| compound | space group | system | theory | remark | calculated minimum vertical band gap [eV] | experiment |
|---|---|---|---|---|---|---|
| zircon-type hafnium(IV) silicate(110) | - | 7.0 Å film | HSE06@PBE | - | 5.994 | - |
| disilver sulfide(010) | Cmcm, orthorhombic | 3.5 Å film | DFT-PBEsol | - | 2.186 | bulk Ag2S (P21/c): band gap = 1.1 eV (approximate value) |
| caesium hexafluorogermanate(110) | Fm-3m, cubic | 9.7 Å film | PBE0@PBE | - | 8.863 | - |
| portlandite (CaH2O2) | - | - | HSE06@PBE | - | 6.012 | - |
| Rh2O3(II)-type diindium trioxide(100) | - | 15.9 Å film | DFT-PBEsol | - | 0.964 | bulk In2O3 (Ia-3): band gap = 2.6 eV |
| CaZn2As2(11-20) | P-3m1, trigonal | 6.3 Å film | DFT-PBE | - | 0.603 | - |
| α-PtO2 | P-3m1 | - | HSE06@PBE | - | 3.421 | - |
| In3Ga2P4As | Imm2, orthorhombic | - | DFT (LDA) | - | 0.535 | - |
| YGaAlN3 | P2_1, monoclinic | - | HSE06@PBE | - | 3.861 | - |
| zinc-blende Si0.5Ge0.5(110) | - | 9.8 Å film, hydrogen-capped | DFT (LDA) | - | 1.092 | - |
| SnGeSeTe | Pm | - | r²SCAN+rVV10 | - | 0.880 | - |
| InSbSeTe2 | R3m, rhombohedral | 2D form, 1 layer | DFT-HSE06 | - | 1.337 | - |
| indium monophosphide(110) | - | 6.2 Å film | HSE06@PBE | - | 1.750 | bulk InP (zincblende, F-43m): band gap = 1.34 eV (298 K, direct) |
| SnSSe | P3m1, trigonal | 2D form, 5 layers | r²SCAN+D3(BJ) | - | 1.303 | - |
| MoSSe | P6_3mc, hexagonal | 2D form, 2 layers | DFT (LDA) | - | 1.116 | - |
| AlBAs2(11-20) | R3m, rhombohedral | 3.7 Å film | DFT-PBEsol | - | 1.469 | - |
| BiTaO4 | I41/amd | (110) surface, 7.9 Å film | HSE06@PBE | - | 4.432 | bulk BiTaO4 (P-1): band gap = 2.77 eV (powder, UV-visible diffuse reflectance) |
| ordered In0.8Al0.2P | I-4, tetragonal | - | HSE06@PBE | - | 1.589 | In0.8Al0.2P (P63mc): band gap = 1.8 eV (nanostructure, 300 K, broad cathodoluminescence peak assigned to the shell) |
| zinc-blende AlAs | F-43m | (110) surface, 10.1 Å film | DFT-r2SCAN | - | 1.602 | bulk AlAs (F-43m): smallest direct gap = 3.02 eV (at room temperature) |
| Sb2Se2Te | R-3m, rhombohedral | 2D form, 1 layer | DFT-HSE06 | - | 1.337 | - |
| ScSbSeTe2 | R3m, rhombohedral | - | HSEsol | - | 1.082 | - |
| Pb2SnS2Te(11-20) | P3m1, trigonal | 6.5 Å film | HSE03 | - | 0.927 | - |
| GaAl2As3(100) | I-4m2, tetragonal | 6.0 Å film | HSE06@PBE | - | 1.296 | - |
| ordered In0.2Ga0.8As(100) | Imm2, orthorhombic | 4.1 Å film | DFT (LDA) | - | 1.509 | In0.2Ga0.8As (alloy, F-43m): band gap = 1.13 eV (film, 300 K, direct, epitaxial single crystal on (100) GaAs, n = 1e17 to 1e18 cm-3, electroreflectance) |
| scheelite-type PbWO4 | I41/a | (001) surface, 6.0 Å film | DFT-PBEsol | - | 3.563 | bulk PbWO4 (scheelite, I41/a): band gap = 3.9 eV |
| In3AsSb2(100) | I-4m2, tetragonal | 9.2 Å film | LAK | - | 0.903 | - |
| ordered Cd0.5Zn0.5Te | R3m, rhombohedral | - | HSE06+D3(BJ) | - | 1.454 | - |
| CaHgF4(100) | Cmmm, orthorhombic | 10.9 Å film | HSE06@PBE | - | 4.016 | - |
| chalcopyrite CuInSe2 | I-42d | - | r²SCAN+D3(BJ) | doubtful: the gap is so narrow that the bands may be crossed or inverted | 0.077 | band gap = 1.04 eV (chalcopyrite, 300 K) |
| Nb2AsP | Imm2 | (010) surface, 3.4 Å film | PW91 | doubtful: the gap is so narrow that the bands may be crossed or inverted | 0.114 | - |
| Zn3S2Se | P3m1, trigonal | - | DFT-PBE | - | 1.599 | - |
| alpha-tin(II) oxide | P4/nmm, tetragonal | 2D form, 2 layers | DFT (LDA) | - | 2.060 | bulk SnO (P4/nmm): smallest direct gap = 2.5 eV |